Computed values

compound, symmetry, system, expt., functional, remark, result
willemite-II Si3N4, I-43d, at 4 GPa, "Si3N4 (P63/m) at ambient pressure: volume 10.39 Å³/atom (200 K, diffraction)", GFN1-xTB (tight binding), -, volume per atom 10.2 Å³ per atom
FePdGeSi, "P21, #4", -, -, PBEsol, doubtful: it includes the strain energy of another functional's geometry, ΔEf -0.29 eV atom⁻¹
MnFe2NiB2, "Fmm2, #42", shear strain of +1.8% between the [100] and [010] directions, -, PBEsol, -, average nearest-neighbor distance 2.115 Å; minimum first-shell distance around Ni 2.120 Å; longest Ni bond length in the first coordination shell 2.685 Å
MgCdSnGeO6, R3, +1.5% biaxial strain in the (0001) plane, -, GLLB-SC, -, electron effective mass 0.28 mₑ
ScSb, "Fm-3m, #225", external pressure of 16 GPa, -, LDA, -, density of electronic states g(E) within roughly 0.2 eV on either side of the Fermi level 0.174 states/eV per atom; average vF 7.822 10⁵ m/s
Sr2ZrSnO6, P4/mmm, -, -, mBJ, -, electron effective mass 0.37 mₑ
Se, "R-3, #148", -, volume 27.51 Å³/atom (diffraction), rev-vdW-DF2, -, volume per atom 25.9 Å³ per atom
ordered Si0.5Sn0.5, "Pm-3m, #221", -, -, PBEsol, -, average vF 13.64 10⁵ m/s; ΔE relative to P-3m1 162.6 meV per atom
In2S, "Pn-3m, #224", -, -, PBEsol, -, volume per atom 41.3 Å³ per atom
TiCr3Al2C2, "P3m1, #156", +1% uniaxial strain parallel to [11-20], -, PBEsol, -, volume per atom 11.5 Å³ per atom
cubic RbPbI3, Pm-3m, -, -, r2SCAN, -, volume per atom 50.9 Å³ per atom
spinel CdY2Se4, "Fd-3m, #227", shear strain of +2.25% between the [110] and [001] directions, -, HSE06@PBE, -, calculated E_gap 1.43 eV
ordered In0.25Ga0.75Se0.75S0.25, "P3m1, #156", +0.5% uniaxial strain parallel to [0001], -, PBE0, -, calculated E_gap 2.38 eV
CsNiCl3, "P63/mmc, #194", +2.4% uniaxial strain parallel to [0001], "unstrained CsNiCl3 (hexagonal, P63/mmc): ordered moment 1 μB (for Ni, 1.6 K)", r²SCANh, -, highest spin moment of any atom 1.641 μ_B
Ru2CoIrSi8, "R-3m, #166", -, -, SevenNet-0 (machine-learned potential), -, volume per atom 14.5 Å³ per atom
LiFeI4, -, ultrathin sheet, -, LDA, -, electron work function 5.72 eV
InScO3, "P63/mmc, #194", -, -, PBEsol, -, lowest zone-centre optic mode frequency (negative when imaginary) 67.47 cm⁻¹
Nb3ZrC2, "Cm, #8", -, -, PET-OMat-S (machine-learned potential), -, B0 178 GPa
TiNbC2, "Imma, #74", -, -, PET-OMat-S (machine-learned potential), -, ΔEf -0.73 eV atom⁻¹
ordered CsSnCl1.5I1.5, "P-4m2, #115", -, -, PBEsol, -, ΔEf -1.28 eV atom⁻¹
Ga2AlAs3, Cc, -, -, PBE, -, electron effective mass 0.04 mₑ
In2GaAl3N6, "Cm, #8", "(001)-plane biaxial strain: -3.6%, cell clamped out of plane", -, PBE+D4, -, electron effective mass 0.23 mₑ
4H hexagonal Ag, -, P63/mmc before relaxation, volume 18.04 Å³/atom (diffraction), revPBE, -, volume per atom 18.4 Å³ per atom
GeSe, -, ultrathin sheet, -, PBE, -, lattice parameter a 3.665 Å; average nearest-neighbor distance 2.564 Å; thickness excluding van der Waals radii 1.447 Å
ordered Mg0.25Cd0.75Te, "Amm2, #38", -, -, WC, -, volume per atom 34.3 Å³ per atom
rock salt AgCl, "Fm-3m, #225", shear strain of +1.5% between the [001] and [110] directions, "unstrained AgCl (Fm-3m): smallest direct gap 5.1 eV (roughly, at an unstated temperature, from the absorption edge)", PBEsol, -, calculated lowest direct bandgap 3.029 eV
YAl4N5, "R-3m, #166", "(10-10)-plane biaxial strain: +2%, cell clamped out of plane", -, PET-MAD-S 1.6+D3(BJ) (machine-learned potential), -, energy relative to the unstrained structure 13.18 meV per atom; ⟨σ∥⟩ (tension positive) 10.77 GPa
high quartz (SiO2), -, shear strain of +2.25% between the [1-100] and [11-20] directions, "SiO2 (amorphous): electron mass 0.5 m_e (film, tunnelling effective mass, thermally grown thin oxide, Fowler-Nordheim tunnelling)", PBEsol, -, electron effective mass 0.53 mₑ
ordered In0.2Al0.8N, "R3m, #160", -, "In0.2Al0.8N (alloy, P63mc): band gap 4.24 eV (film, along c, 300 K, spectroscopic ellipsometry)", LAK, -, calculated E_gap 1.95 eV
Cd2AsBr, "R-3m, #166", -, -, PBE, -, density of electronic states g(E) within roughly 0.2 eV on either side of the Fermi level 0.217 states/eV per atom; average vF 5.733 10⁵ m/s
TlGaF4, I-4m2, -, -, PET-MAD-S 1.6 (machine-learned potential), -, G_VRH 10.78 GPa; E_Hill 28.60 GPa; elastic modulus C11 47.69 GPa; elastic modulus C12 16.70 GPa; elastic modulus C13 20.63 GPa; elastic modulus C33 36.52 GPa
Mn4V2O13, "Fmmm, #69", -, -, PBE+U, -, highest spin moment of any atom 3.290 μ_B